First-principles data

## TaCu (Pnma), constrained to the TaIr lattice
LDA results
DOS within ~0.2 eV of E_F: 0.930 states/eV per atom

## CuPt-ordered GaAlAs₂, at 1 GPa
r²SCAN results
V/N: 22.5 Å³ per atom

## B5N2P2As (I-4m2), -2% uniaxial strain along [001]
HSE results
V/N: 9.4 Å³ per atom

## BaCd₂O₃ (P3̄m1), constrained to the SrCd₂O₃ lattice
N12-SX results
calculated direct gap E_g,dir: 2.595 eV

## Rb₄KH₅ (R3̄m), -2% (0001) biaxial strain
r2SCAN+D3(BJ) results
calculated direct gap E_g,dir: 3.383 eV

## lutetium titanate (Lu₂Ti₂O₇) (C2/m)
SevenNet-0+D3(BJ) (machine-learned potential) results
V/N: 14.1 Å³ per atom

## Ti₅Ir₄Al (P4/mmm)
GGA-PBEsol results
DOS within ~0.2 eV of E_F: 1.048 states/eV per atom

## Zn₃SSe₂ (P3m1)
r²SCAN results
ρ_calc: 4.929 g cm⁻³
mean distance to the closest neighbouring atom: 2.397 Å
lattice constant a: 3.936 Å
length of lattice vector c: 19.39 Å
average distance from the Zn site to its 4 nearest neighbors: 2.416 Å

## Al₂PSb (P4̄m2), -1% (110) biaxial strain
optPBE-vdW results
calculated energy gap: 0.68 eV

## ZrNbV₄ (F4̄3m), under uniaxial strain of -1% in the [111] direction
rVV10 results
calculated energy gap: 0.00 eV

## barium aluminum tantalate (Ba₂AlTaO₆) (Fm3̄m)
HSE results
ρ_calc: 7.630 g cm⁻³
mean distance to the closest neighbouring atom: 2.146 Å
lattice constant a: 7.956 Å
average distance from the Al site to its 6 nearest neighbors: 1.976 Å

## Rb3YI6 (R-3)
LDA results
remark: doubtful
hole conductivity effective mass (directional harmonic mean): 0.842 m0

## YTa₂Si₂C (P4/mmm)
SevenNet-l3i5 (machine-learned potential) results
shear modulus (VRH average): 39.52 GPa
E_VRH: 107.8 GPa
c11: 285.5 GPa
c12: 27.10 GPa
c13: 94.44 GPa
c33: 184.1 GPa

## Sc₂InN₃ (Immm), at 10 GPa
PET-OMat-S (machine-learned potential) results
remark: without LO-TO splitting
highest-frequency Γ mode without LO–TO splitting: 566 cm^-1

## tantalum(V) nitride (Ta₃N₅) (Cmcm), +2.25% (010) biaxial strain
GGA-PBEsol results
E(ε) − E(0): 16.89 meV/atom
mean biaxial stress (tension positive): 9.342 GPa

## Si3C (P63mc)
PET-MAD-S 1.6 (machine-learned potential) results
V/N: 14.6 Å³ per atom

## BaTiWO₆ (P312)
MS1 results
hole conductivity effective mass (directional harmonic mean): 1.112 m0

## SrPdTe (F4̄3m), constrained to the CaPdTe lattice
GGA-PBEsol results
lowest q = 0 optical phonon frequency ν_opt (minus sign if imaginary): 121.4 cm^-1

## CsRbAgSb (Ama2), +3% (001) biaxial strain
r²SCAN results
V/N: 42.4 Å³ per atom

## As2S2Se (R-3m)
DSH results
calculated energy gap: 1.17 eV
measured: As2S2Se (amorphous): optical gap = 1.79 eV (298 K, glass; edge at 15% transmission, 0.178 cm thick (absorption about 8 cm-1), optical transmission)

## V₄I₅Br₃ (Cm)
r2SCAN+D3(BJ) results
remark: not the ground state; doubtful
conduction-band effective mass: 2.52 m0

## Al₈P₇As (F4̄3m)
PET-MAD-S 1.6+D3(BJ) (machine-learned potential) results
shear modulus (VRH average): 47.00 GPa
E_VRH: 118.0 GPa
c11: 122.1 GPa
c12: 59.72 GPa
c44: 61.85 GPa
VRH Poisson's ratio: 0.256

## W₄Ni₃ (P6/mmm), constrained to the Ta₄Ni₃ lattice
BLYP results
DOS within ~0.2 eV of E_F: 1.280 states/eV per atom

## Zr2Zn2Ag2InAl (P-4m2)
MACE-MPA-0 (machine-learned potential) results
V/N: 18.1 Å³ per atom

## Nb₂VMn₃ (P4/mmm)
r²SCAN results
DOS within ~0.2 eV of E_F: 0.296 states/eV per atom

## V₂ZrN (Cmmm)
GGA-PBEsol results
DOS within ~0.2 eV of E_F: 1.053 states/eV per atom
Fermi-surface average of v_F: 2.067 10⁵ m/s

## SrCu₃S₂O₂ (Amm2)
r²SCAN results
remark: doubtful
calculated energy gap: 0.00 eV

## HfTiAl2 (P4/mmm)
r2SCAN+rVV10 results
enthalpy of formation: -0.41 eV atom⁻¹

## V3Mo3Sn2 (R32), on the lattice of V3Mo3Ge2
LAK results
DOS within ~0.2 eV of E_F: 0.398 states/eV per atom

## ilmenite-type LiTaO3 (R-3)
HSE results
calculated direct gap E_g,dir: 6.089 eV
measured: LiTaO3 (R3c): smallest direct gap = 4.9 eV (298 K)

## InAlP₂ (P4̄m2), +3% (001) biaxial strain
r²SCAN results
calculated energy gap: 1.95 eV
measured: In0.5Al0.5P (zincblende random alloy, F-43m): smallest direct gap = 2.6 eV (film, low-temperature optical absorption)

## CuIn₂PSe₂ (I4̄m2)
BLYP+SOC results
c44: 30.99 GPa
VRH Poisson's ratio: 0.279
polycrystalline longitudinal sound velocity: 3.958 km s⁻¹
speed of sound (shear waves, polycrystal): 2.190 km s⁻¹
elastic Debye temperature θ_D: 240.8 K